Formula & Space group & Case & Method & Result & lab value \\
\hline
Ba4PbTi5O15 & P4/mmm & +2.25% biaxial strain parallel to (001) & DFT (PBE) & a-axis lattice constant 4.101 angstrom; c 19.73 angstrom; crystallographic density D_x 6.187 g/cm^3; average nearest-neighbour interatomic distance 2.175 angstrom; shortest Ba nearest-neighbour distance 2.852 angstrom; largest Ba–ligand distance in the first coordination shell 2.900 angstrom & - \\
WMo2VTe8 & Pm & +1.2% biaxial strain parallel to (001) & PBE+D3(BJ) & a-axis lattice constant 6.393 angstrom; unit cell dimension b 3.511 angstrom; c 12.98 angstrom; crystallographic density D_x 8.269 g/cm^3; average nearest-neighbour interatomic distance 2.718 angstrom; shortest Te nearest-neighbour distance 2.658 angstrom & - \\
PbHgTe2 & R-3m & under 1 GPa & r2SCAN meta-GGA & a-axis lattice constant 4.451 angstrom; c 21.53 angstrom; crystallographic density D_x 8.942 g/cm^3; average nearest-neighbour interatomic distance 3.105 angstrom; shortest Hg nearest-neighbour distance 3.074 angstrom; largest Hg–ligand distance in the first coordination shell 3.074 angstrom & - \\
MoWSSe3 & P3m1 & +3% uniaxial deformation along [0001] & rev-vdW-DF2 & a-axis lattice constant 3.265 angstrom; c 13.26 angstrom; crystallographic density D_x 7.444 g/cm^3; average nearest-neighbour interatomic distance 2.503 angstrom; shortest Se nearest-neighbour distance 2.541 angstrom; largest Se–ligand distance in the first coordination shell 2.542 angstrom & - \\
MgCdGe2P4 & I-4 & +2.4% biaxial strain parallel to (001) & DFT (PBEsol) & a-axis lattice constant 5.871 angstrom; c 10.37 angstrom; crystallographic density D_x 3.772 g/cm^3; average nearest-neighbour interatomic distance 2.394 angstrom; shortest Mg nearest-neighbour distance 2.550 angstrom; largest Mg–ligand distance in the first coordination shell 2.550 angstrom & - \\
Mo4SSe5Te2 & P3m1 & - & PBE+D3(BJ) & a-axis lattice constant 3.311 angstrom; c 25.71 angstrom; crystallographic density D_x 7.253 g/cm^3; average nearest-neighbour interatomic distance 2.539 angstrom; shortest Mo nearest-neighbour distance 2.417 angstrom; largest Mo–ligand distance in the first coordination shell 2.703 angstrom & - \\
Li2SrGa2 & I4/mmm & - & DFT (PBEsol) & a-axis lattice constant 4.795 angstrom; c 9.286 angstrom; crystallographic density D_x 3.748 g/cm^3; average nearest-neighbour interatomic distance 2.690 angstrom; largest Ga–ligand distance in the first coordination shell 2.645 angstrom & - \\
Tm2Mn2O7 & Fd-3m & - & PBE+U & a-axis lattice constant 9.938 angstrom & a = 9.847 Å (powder, X-ray diffraction) \\
Ru2NiGe2Si & P3m1 & under 12 GPa & DFT (PBEsol) & a-axis lattice constant 4.103 angstrom; c 5.070 angstrom; crystallographic density D_x 9.753 g/cm^3; average nearest-neighbour interatomic distance 2.467 angstrom; shortest Ge nearest-neighbour distance 2.448 angstrom; largest Ge–ligand distance in the first coordination shell 2.956 angstrom & - \\
Gd2RhGa8 & P4/mmm & - & PBE+U & a-axis lattice constant 4.341 angstrom; c 11.24 angstrom & - \\
TaVRu2 & P4/mmm & - & DFT (PBEsol) & a-axis lattice constant 2.925 angstrom; c 6.690 angstrom; crystallographic density D_x 12.59 g/cm^3; average nearest-neighbour interatomic distance 2.600 angstrom & - \\
Pb2MgSeTe2 & P3m1 & under 3 GPa & DFT-LDA & a-axis lattice constant 4.221 angstrom; c 10.48 angstrom; crystallographic density D_x 7.935 g/cm^3; average nearest-neighbour interatomic distance 2.943 angstrom; mean Mg-site bond distance (CN = 6) 2.838 angstrom & - \\
Y2AlSi2 & Immm & - & r2SCAN meta-GGA & a-axis lattice constant 4.075 angstrom; unit cell dimension b 5.708 angstrom; c 8.748 angstrom; crystallographic density D_x 4.259 g/cm^3; average nearest-neighbour interatomic distance 2.685 angstrom; shortest Si nearest-neighbour distance 2.402 angstrom & a = 4.05, b = 5.748, c = 8.663 Å (single crystal, single-crystal X-ray diffraction, on the paper's own axes) \\
CsO & Immm & - & DFT (PBE) & a-axis lattice constant 4.397 angstrom; unit cell dimension b 6.573 angstrom; c 7.648 angstrom; crystallographic density D_x 4.474 g/cm^3; average nearest-neighbour interatomic distance 2.249 angstrom; shortest Cs nearest-neighbour distance 2.979 angstrom & a = 4.322 Å (experimental cell quoted beside DFT, on the paper's own axes), density = 4.74 g/cm³ (powder, X-ray density) \\
rock salt PbTe & Fm-3m & - & DFT (PBE) & a-axis lattice constant 6.569 angstrom; crystallographic density D_x 7.845 g/cm^3; average nearest-neighbour interatomic distance 3.285 angstrom; shortest Te nearest-neighbour distance 3.285 angstrom; largest Te–ligand distance in the first coordination shell 3.285 angstrom & a = 6.462 Å (cubic, 299 K), density = 8.16 g/cm³ (300 K) \\
Ta3W2Ru5 & P2/m & under 8 GPa & DFT (PBE) & a-axis lattice constant 6.899 angstrom; unit cell dimension b 2.970 angstrom; c 7.479 angstrom; crystallographic density D_x 15.49 g/cm^3; average nearest-neighbour interatomic distance 2.618 angstrom; shortest W nearest-neighbour distance 2.615 angstrom & - \\
trigonal Se & P3221 & -1.6% uniaxial strain along [11-20] & PBE+D3(BJ) & a-axis lattice constant 4.036 angstrom; c 5.161 angstrom; crystallographic density D_x 5.459 g/cm^3; average nearest-neighbour interatomic distance 2.449 angstrom; shortest Se nearest-neighbour distance 2.448 angstrom; largest Se–ligand distance in the first coordination shell 2.453 angstrom & unstrained Se (grey, P3121): density = 4810 kg/m³, or 4.81 g/cm³; unstrained Se (trigonal chain structure, P3121): a = 4.368, c = 4.958 Å (x-ray diffraction) \\
CoNi3Si8 & C2/m & - & DFT (PBEsol) & a-axis lattice constant 12.55 angstrom; unit cell dimension b 3.792 angstrom; c 6.545 angstrom; crystallographic density D_x 4.976 g/cm^3; average nearest-neighbour interatomic distance 2.300 angstrom; angle β between the conventional lattice vectors a and c 100.1 deg & - \\
Cs2PbSnBr6 & Fm-3m & - & r2SCAN meta-GGA & a-axis lattice constant 11.76 angstrom; crystallographic density D_x 4.370 g/cm^3; average nearest-neighbour interatomic distance 3.167 angstrom; shortest Cs nearest-neighbour distance 4.159 angstrom; largest Cs–ligand distance in the first coordination shell 4.159 angstrom & - \\
In7N2P3As2 & Cm & -0.5% biaxial strain in the (010) plane & DFT (PBEsol) & a-axis lattice constant 13.20 angstrom; unit cell dimension b 4.031 angstrom; c 11.88 angstrom; crystallographic density D_x 5.664 g/cm^3; average nearest-neighbour interatomic distance 2.381 angstrom; shortest As nearest-neighbour distance 2.578 angstrom & - \\
perovskite LaLuO3 & - & - & DFT (PBE) & a-axis lattice constant 6.008 angstrom; unit cell dimension b 8.399 angstrom; c 5.824 angstrom; crystallographic density D_x 8.180 g/cm^3; average nearest-neighbour interatomic distance 2.240 angstrom; shortest Lu nearest-neighbour distance 2.198 angstrom & - \\
WMo4C5 & Amm2 & -1.6% biaxial strain in the (001) plane & DFT (PBEsol) & a-axis lattice constant 2.765 angstrom; unit cell dimension b 14.24 angstrom; c 5.060 angstrom; crystallographic density D_x 10.46 g/cm^3; average nearest-neighbour interatomic distance 2.159 angstrom; shortest W nearest-neighbour distance 2.158 angstrom & - \\
PbHfO3 & P4mm & +1.6% uniaxial deformation along [001] & DFT (PBEsol) & a-axis lattice constant 4.076 angstrom; c 4.246 angstrom; crystallographic density D_x 10.21 g/cm^3; average nearest-neighbour interatomic distance 2.127 angstrom; shortest O nearest-neighbour distance 1.975 angstrom; largest O–ligand distance in the first coordination shell 2.271 angstrom & - \\
Ta3Nb3C2N4 & Pm & - & DFT (PBE) & a-axis lattice constant 5.223 angstrom; unit cell dimension b 5.868 angstrom; c 5.300 angstrom; crystallographic density D_x 10.59 g/cm^3; average nearest-neighbour interatomic distance 2.100 angstrom; angle β between the conventional lattice vectors a and c 119.5 deg & - \\
PdNi2 & I4/mmm & spins ferromagnetic & DFT (PBE) & a-axis lattice constant 2.656 angstrom; c 10.62 angstrom; crystallographic density D_x 9.927 g/cm^3; average nearest-neighbour interatomic distance 2.516 angstrom & - \\
Mn6RuPd & P-6m2 & -0.75% biaxial strain parallel to (0001) & DFT (PBEsol) & a-axis lattice constant 5.077 angstrom; c 4.002 angstrom; crystallographic density D_x 9.983 g/cm^3; average nearest-neighbour interatomic distance 2.401 angstrom; shortest Ru nearest-neighbour distance 2.541 angstrom; largest Ru–ligand distance in the first coordination shell 2.544 angstrom & - \\
Ba2YTaO6 & P4/mmm & +1% uniaxial strain along [110] & DFT (PBEsol) & a-axis lattice constant 5.984 angstrom; c 4.205 angstrom; crystallographic density D_x 7.065 g/cm^3; average nearest-neighbour interatomic distance 2.210 angstrom; shortest Y nearest-neighbour distance 2.102 angstrom; largest Y–ligand distance in the first coordination shell 2.280 angstrom & - \\
In2GaP2Sb & P3m1 & - & DFT (PBEsol) & a-axis lattice constant 4.205 angstrom; c 20.71 angstrom; crystallographic density D_x 5.060 g/cm^3; average nearest-neighbour interatomic distance 2.499 angstrom; shortest P nearest-neighbour distance 2.356 angstrom; largest P–ligand distance in the first coordination shell 2.567 angstrom & - \\
Pb2ZrNbO6 & P4/mmm & -1.5% uniaxial deformation along [110] & DFT (PBEsol) & a-axis lattice constant 4.082 angstrom; c 8.195 angstrom; crystallographic density D_x 8.450 g/cm^3; average nearest-neighbour interatomic distance 2.188 angstrom; shortest Nb nearest-neighbour distance 1.991 angstrom; largest Nb–ligand distance in the first coordination shell 2.041 angstrom & - \\
2H-GaSb & - & +1.2% uniaxial deformation along [11-20] & DFT (PBEsol) & a-axis lattice constant 4.307 angstrom; c 7.090 angstrom; crystallographic density D_x 5.539 g/cm^3; average nearest-neighbour interatomic distance 2.644 angstrom; shortest Sb nearest-neighbour distance 2.644 angstrom; largest Sb–ligand distance in the first coordination shell 2.657 angstrom & unstrained GaSb (F-43m): density = 5.619 g/cm³ (single crystal, 293 K) \\
Sn8S3Se3Te2 & Pm & +3% uniaxial deformation along [100] & rev-vdW-DF2 & a-axis lattice constant 4.732 angstrom; unit cell dimension b 4.143 angstrom; c 23.05 angstrom; crystallographic density D_x 5.651 g/cm^3; average nearest-neighbour interatomic distance 2.749 angstrom; shortest Se nearest-neighbour distance 2.770 angstrom & - \\
α-cristobalite GeO2 & P41212 & +1.2% biaxial strain in the (001) plane & DFT (PBEsol) & a-axis lattice constant 5.040 angstrom; c 7.143 angstrom; crystallographic density D_x 3.830 g/cm^3; average nearest-neighbour interatomic distance 1.752 angstrom; shortest O nearest-neighbour distance 1.752 angstrom; largest O–ligand distance in the first coordination shell 1.756 angstrom & unstrained GeO2 (amorphous, vitreous): density = 3.637 g/cm³ (298 K); unstrained GeO2 (α-cristobalite type, P41212): a = 4.99, c = 7.06 Å \\